ZnCdGeSiO<sub>6</sub> (R3)
functional: HSE06@PBE
calculated band gap: 4.21 eV

Sc<sub>3</sub>In<sub>2</sub>N<sub>5</sub> (Immm)
functional: LDA
formation energy: -1.36 eV/atom

WMoAl<sub>10</sub> (P312)
functional: r²SCAN
remark: doubtful: it includes the strain energy of another functional's geometry
formation energy: -0.22 eV/atom

Mg<sub>2</sub>GeSiO<sub>6</sub> (R3)
functional: r²SCAN
electron effective mass: 0.42 m_e

Pt<sub>3</sub>Zn<sub>3</sub>Sn<sub>2</sub> (Pmm2), ε_[100] = -1%, uniaxial
functional: MACE-MPA-0 (machine-learned potential)
energy relative to the unstrained cell: 0.175 meV/atom
uniaxial stress, positive in tension: -0.315 GPa

Mn<sub>4</sub>AsP<sub>3</sub> (P-6m2)
functional: PBE
calculated band gap: 0.00 eV

Ga3PAsSb (Imm2)
functional: PET-OMAD-S+D3(BJ) (machine-learned potential)
elastic Debye temperature: 301.7 K

AgSbSSe (R3m)
functional: MACE-MPA-0 (machine-learned potential)
lowest optical phonon at the zone centre (negative if imaginary): 12.55 cm⁻¹

Mg<sub>2</sub>Cu (P6<sub>2</sub>22)
functional: LDA
density of states within about 0.4 eV of the Fermi level: 0.321 states/eV per atom

Zn<sub>2</sub>SeTe (P3m1)
functional: PBE
formation energy: -0.56 eV/atom

Zr<sub>2</sub>W<sub>2</sub>C<sub>3</sub> (R3m)
functional: PET-OMat-S (machine-learned potential)
elastic constant C44: 68.36 GPa
Poisson's ratio (Hill average): 0.315
longitudinal speed of sound in a polycrystal: 5.909 km/s
transverse speed of sound in a polycrystal: 3.073 km/s
elastic Debye temperature: 437.3 K

InTeI, two-dimensional (2D) nanosheet, uniaxially strained by +3% along a shortest lattice vector, transverse dimensions unchanged
functional: PBE
mean distance to the nearest neighbour: 2.789 Å
height between the outermost atoms: 4.987 Å
shortest distance from Te to its first shell of neighbours: 2.858 Å
longest distance from Te to its first shell of neighbours: 2.898 Å

Na3BS3 (C2/c), +1.5% shear strain between [001] and [010]
functional: PBEsol
calculated band gap: 2.48 eV

MnCu<sub>7</sub>Sb<sub>4</sub> (Amm2), ε_[001] = +1%, uniaxial
functional: PBE
magnetic moment: 0.27 μB/atom

CdCu (Amm2)
functional: PBEsol
remark: doubtful
volume: 16.6 Å³/atom

alpha-NaH2N (Fddd), +4.5% uniaxial strain along [001], other dimensions held
functional: PBEsol
remark: without LO-TO splitting
highest zone-center phonon: 3352 cm-1
measured: unstrained NaH2N (Fddd): highest zone-centre phonon 3258 cm⁻¹ (powder, 295 K, Raman spectroscopy)

Li2NaBi (Fm-3m)
functional: SCAN
remark: doubtful
lowest optical phonon at the zone centre (negative if imaginary): 156.7 cm⁻¹

Pd<sub>8</sub>Ge<sub>3</sub>Si<sub>5</sub> (Cm)
functional: PET-OMat-S (machine-learned potential)
volume: 15.7 Å³/atom

WTeSe, two-dimensional (2D) nanosheet
functional: PBEsol
remark: doubtful
electron affinity: 3.20 eV

germanium selenide (GeSe), two-dimensional (2D) nanosheet
functional: PBEsol
mean in-plane Young's modulus of the sheet: 46.47 N/m

TiBiFe2O6 (R3)
functional: MACE-MPA-0 (machine-learned potential)
remark: not the ground state
bulk modulus: 123 GPa

HZO (HfZrO<sub>4</sub>) (Pc), (001) biaxial strain, ε = -1.6%
functional: r²SCAN
longest distance from Zr to its first shell of neighbours: 2.235 Å
strain normal to the (001) plane: 1.087 %

β-Sn (I41/amd), -0.8% uniaxial strain along [110]
functional: PBEsol
volume: 27.3 Å³/atom
measured: unstrained Sn (I41/amd): volume 27.05 Å³/atom (diffraction)

MgS (P63mc), -1% uniaxial strain along [1-100]
functional: PBEsol+D3
electron effective mass: 0.25 m_e

perite PbBiO<sub>2</sub>Cl, shear strain of +6.75% between the [010] and [001] directions
functional: BLYP
calculated smallest direct gap: 2.334 eV
measured: PbBiO2Cl (Cmcm): optical gap 2.45 eV (at an unstated temperature, by diffuse reflectance, on a powder)

Pt<sub>3</sub>Al (Pm-3m), uniaxial strain ∥ [110]: +3%, transverse dimensions constant
functional: PET-OMat-S (machine-learned potential)
energy relative to the unstrained cell: 12.33 meV/atom
uniaxial stress, positive in tension: 8.075 GPa

InAl<sub>3</sub>N<sub>4</sub> (Cm), ε_[010] = +1.5%, uniaxial
functional: r²SCAN
electron effective mass: 0.25 m_e

Hf<sub>2</sub>TiSe<sub>6</sub>, two-dimensional (2D) nanosheet
functional: r²SCAN
electron affinity: 5.33 eV

rock-salt zirconium nitride
functional: PW91
bulk modulus: 251 GPa
measured: bulk modulus 216 GPa (single crystal, from measured single-crystal elastic constants)

BaPbSn<sub>2</sub>O<sub>6</sub> (P4/mmm)
functional: HSE06@PBE
calculated band gap: 2.86 eV

karrooite (MgTi2O5) (Cmcm)
functional: GFN1-xTB (tight binding)
calculated smallest direct gap: 1.812 eV
measured: band gap 3.6 eV (298 K)

B<sub>4</sub>SbP<sub>3</sub> (P-43m), (110) biaxial strain, ε = +2%
functional: GFN1-xTB (tight binding)
volume: 13.5 Å³/atom